First-principles data

hexagonal YAgGe in P63mc was studied in r2SCAN, where its formation energy from the elements equals -0.68 eV/atom.

Within r2SCAN, Eu3SiO5 in P63mc is found to have a volume of 15.4 Å^3/atom.

RbZn4As3 in R-3m was studied in r2SCAN+rVV10, where its computed band gap equals 0.27 eV. When RbZn4As3 (P4/mmm) is measured, the band gap is 0.58 eV (polycrystal, Arrhenius fit of intrinsic resistivity above 595 K).

Within HSE06, tetragonal PbYVWO8 in I-4 is found to have a computed minimum direct band gap of 3.86 eV.

Within r2SCAN+rVV10, tetragonal CsPbBr2Cl in P4/mmm is found to have a net magnetic moment μ of 0.00 μB/atom.

Within r2SCAN, CuO in I4/mmm is found to have a largest site-resolved magnetic moment of 0.56 μ_B, a magnetic polarization J of 0.00 T and a ferromagnetic stabilization energy relative to the lowest competing magnetic order of -126 meV per magnetic atom. As measured, CuO (phase not stated) has an ordered moment of 0.68 μB (for Cu, very low temperature).

monoclinic BiMnO2F2 in C2/c was studied in r2SCAN+rVV10, where its volume equals 13.1 Å^3/atom.

Within r2SCAN+U, tetragonal CoMnO2 in I-42d is found to have a largest site-resolved magnetic moment of 3.99 μ_B, a magnetic polarization J of 0.47 T and a ferromagnetic stabilization energy relative to the lowest competing magnetic order of -151 meV per magnetic atom.

monoclinic Sc2TcO5 in C2/m was studied in r2SCAN, where its volume equals 11.5 Å^3/atom.

Within r2SCAN, orthorhombic Sr2NiH5 in Pmn21 is found to have a density ρ of 3.84 g/cm3 and a cohesive energy (E_coh) of 3.03 eV/atom.

Within r2SCAN, monoclinic ordered Mg0.5Zn0.5Ni2P in Pm is found to have a rigidity modulus of 60 GPa and a Young's modulus (Y) of 155 GPa.

rhombohedral Ba2NiTeO6 in R-3m was studied in a test of r2SCAN+U's magnetic order (no splitting calculated), where its average altermagnetic spin splitting (HSE06) equals 0.000 eV.

Within r2SCAN, orthorhombic Cs3MnBr5 in Cmcm is found to have a density ρ of 4.21 g/cm3, an E_compound − E_competing phases of 57 meV atom⁻¹ and a cohesive energy (E_coh) of 3.08 eV/atom. Experimentally, Cs3MnBr5 (Cs3CoCl5 type, I4/mcm) has a density of 3.95 g/cm³ (X-ray density, X-ray powder diffraction).

orthorhombic BiRhO3 in Pnma was studied in r2SCAN+rVV10, where its formation energy from the elements equals -1.14 eV/atom.

rhombohedral Sb2Se2S in R-3m was studied in r2SCAN+rVV10, where its volume equals 26.2 Å^3/atom.

cubic Rb2BaOsO6 in Fm-3m was studied in r2SCAN, where its density ρ equals 5.59 g/cm3, its E_compound − E_competing phases equals 4 meV atom⁻¹ and its cohesive energy (E_coh) equals 4.66 eV/atom.

Within r2SCAN, monoclinic ordered K0.5Na0.5VO3 in C2 is found to have a formation energy from the elements of -2.50 eV/atom.

triclinic H2Cl2O5 in P1 was studied in r2SCAN, where its volume equals 14.6 Å^3/atom.

Fe3As in I-4 was studied in r2SCAN, where its formation energy from the elements equals 0.00 eV/atom.

Within r2SCAN+U, triclinic Na5Fe3O8 in P1 is found to have a density ρ of 3.41 g/cm3.

monoclinic KV3O5 in P21 was studied in r2SCAN+U, where its density ρ equals 4.24 g/cm3 and its E_compound − E_competing phases equals 12 meV atom⁻¹.

Within r2SCAN+rVV10, triclinic Tl3B2Cl9 in P-1 is found to have a computed minimum direct band gap of 2.61 eV.

La2AuGe3 in P6/mmm (no spin) was studied in PBE, where its formation energy from the elements equals -0.78 eV/atom.

monoclinic BeWCl5 in C2/m was studied in r2SCAN+U+rVV10, where its formation energy from the elements equals -1.28 eV/atom.